First-principles data

* B2H2F8 (C2/m): r2SCAN+rVV10 V/N 11.6 A^3/atom
* BeLi2SiO4 (I-4): r2SCAN+rVV10 V/N 8.7 A^3/atom [experimental value: BeLi2SiO4 (Pc): volume = 8.88 Å³/atom (diffraction)]
* WSbO5 (P1): r2SCAN+rVV10 V/N 12.5 A^3/atom
* Sn3TiO5 (P21/m): r2SCAN+rVV10 V/N 15.5 A^3/atom
* Nb2MgCaO6 (P42/nmc): r2SCAN meta-GGA V/N 11.6 A^3/atom
* NiCuKF6 (F-43m): r2SCAN+U V/N 12.9 A^3/atom
* Mn3Ni2MgO8 (P2/m): r2SCAN+U V/N 10.6 A^3/atom
* Pb3Zn2S4 (R-3m): r2SCAN+rVV10 V/N 23.7 A^3/atom
* Si17As12 (F-43m): HSE06 hybrid DFT V/N 26.4 A^3/atom
* Fe2RuP4 (Pmn21): r2SCAN+rVV10 V/N 12.6 A^3/atom
* Ir4Fe2V3Mg2Li (P-3m1): r2SCAN meta-GGA V/N 13.4 A^3/atom
* Mn2O3 (Pbcn): r2SCAN+U V/N 10.1 A^3/atom [experimental value: Mn2O3 (Ia-3): volume = 10.43 Å³/atom (diffraction)]
* InAsSe3 (Pnma): r2SCAN+rVV10 V/N 26.8 A^3/atom
* RuMn3TiP4 (C2/m): r2SCAN+rVV10 V/N 13.7 A^3/atom
* Y9Si46 (P321), spin-unpolarized: r2SCAN meta-GGA V/N 20.3 A^3/atom
* BiSnCl5 (Cc): r2SCAN+rVV10 V/N 26.0 A^3/atom
* VNi3O5 (P2/m): r2SCAN+U V/N 9.9 A^3/atom
* Ga3MoO6 (R-3): r2SCAN+U V/N 10.2 A^3/atom
* Ru2CoS6 (P-3): r2SCAN+rVV10 V/N 14.5 A^3/atom
* BeCdO2 (P21/c): r2SCAN meta-GGA V/N 10.1 A^3/atom
* Cu3YO6 (P-1): r2SCAN meta-GGA V/N 11.3 A^3/atom
* Ti3BO (Cmcm): r2SCAN meta-GGA V/N 11.6 A^3/atom
* Sn3Co8Ti4Si (I4/mmm): r2SCAN meta-GGA V/N 13.3 A^3/atom
* Fe2Mg2Se5 (C2/m): r2SCAN+rVV10 V/N 23.2 A^3/atom